Calculated properties

Within HSE06 hybrid DFT, rhombohedral Ag3InSnBi in R3, #146 is found to have a volume of 22.8 Å³/atom.

Within rVV10, V8TeSe3 in I4mm is found to have a volume of 17.2 Å³/atom.

MgZnO2 in I41/amd (-0.75% biaxial strain in the (001) plane) was studied in rigid-ion Morse (force field), where its volume equals 9.2 Å³/atom.

Within PET-OMat-S (machine-learned potential), WPt2Ni in P4/mmm is found to have a volume of 14.5 Å³/atom.

tetragonal Ti4Cr in I4/m, #87 (+3% biaxial strain in the (001) plane) was studied in HSE06 hybrid DFT, where its volume equals 16.8 Å³/atom.

Within DFT (PBEsol), SrPd2Ga in R-3m is found to have a volume of 21.4 Å³/atom.

Within MS-B86bl, trigonal GeSiCSn in P3m1, #156 (at 15 GPa) is found to have a volume of 16.6 Å³/atom.

Within LAK, tetragonal ordered Mg0.5Cd0.5Te in P-4m2, #115 (+1.2% biaxial strain in the (001) plane) is found to have a volume of 36.3 Å³/atom.

Within PET-MAD-S 1.6 (machine-learned potential), monoclinic ordered MgSi0.5Ge0.5O3 in C2/m, #12 is found to have a volume of 8.6 Å³/atom.

Within SCAN+rVV10, tetragonal AlN in P42/mnm, #136 is found to have a volume of 10.7 Å³/atom. In experiments on AlN (P63mc), the volume is 10.43 Å³/atom (diffraction).

PH2F3 in Cmcm (at 1 GPa) was studied in HSE06+D3, where its volume equals 10.9 Å³/atom.

Within PET-MAD-S 1.6 (machine-learned potential), MgCd2Hg2Te5 in I-4m2 is found to have a volume of 35.0 Å³/atom.

Within HSE06 hybrid DFT, cubic ordered Mg0.5Zn0.5InF3 in Fm-3m, #225 is found to have a volume of 14.0 Å³/atom.

Within MACE-MPA-0 (machine-learned potential), rhombohedral K3MoO3F3 in R3, #146 is found to have a volume of 18.5 Å³/atom.

Within TM, tetragonal K2PdH2 in I4/mmm, #139 is found to have a volume of 19.9 Å³/atom.

Within DFT (PBEsol), tetragonal YAu2Si2 in I4/mmm, #139 is found to have a volume of 18.0 Å³/atom.

Within PET-OMat-S (machine-learned potential), V3B4 in Immm is found to have a volume of 8.6 Å³/atom. Experimentally, it has a volume of 8.52 Å³/atom (diffraction).

orthorhombic ordered LaCu2Zn0.5Hg1.5 in C222, #21 was studied in DFT (PBEsol), where its volume equals 19.6 Å³/atom.

cubic ScCu4Cd in F-43m, #216 (-1.2% biaxial strain in the (110) plane) was studied in DFT-LDA, where its volume equals 13.2 Å³/atom.

Within r2SCAN+SOC, tetragonal LaPtGe2Sn in I4mm, #107 is found to have a volume of 22.1 Å³/atom.

trigonal InGa2TeSe2 in P3m1, #156 (+2.4% biaxial strain in the (0001) plane) was studied in r2SCAN+D3(BJ), where its volume equals 29.0 Å³/atom.

Within PET-OMat-S (machine-learned potential), CaSnF6 in P312 (at 16 GPa) is found to have a volume of 12.4 Å³/atom.

monoclinic ordered GaGeTe0.5S0.5 in P2/m, #10 was studied in rVV10, where its volume equals 26.3 Å³/atom.

Within DFT (PBEsol), RhPtZnGa in Pmmm is found to have a volume of 13.7 Å³/atom.

Within DFT-LDA, tetragonal Ti2HfNbC4 in P4mm, #99 is found to have a volume of 10.6 Å³/atom.

Within TPSS, cubic PtAl3 in Pm-3m, #221 is found to have a volume of 15.0 Å³/atom.

Within HSE06 hybrid DFT, tetragonal Sn4CGe3 in P-4m2, #115 is found to have a volume of 25.1 Å³/atom.

Within PET-MAD-S 1.6 (machine-learned potential), CsLaTe2 in P63/mmc is found to have a volume of 43.5 Å³/atom.

orthorhombic AgHSe in Aem2, #39 was studied in HSE06+D3(BJ) (remark: doubtful: it relaxed to a cell whose proportions differ from the given one's by over 8%), where its volume equals 19.6 Å³/atom.

tetragonal Mg4IrCu in I422, #97 was studied in HSE06 hybrid DFT, where its volume equals 18.2 Å³/atom.

Within optB88-vdW, hexagonal MgSn5 in P-62m, #189 (+0.75% uniaxial strain along [0001]) is found to have a volume of 28.9 Å³/atom.

cubic Cu3N was studied in PBEsol+U, where its volume equals 13.8 Å³/atom. Experiment gives it a volume of 13.87 Å³/atom (diffraction).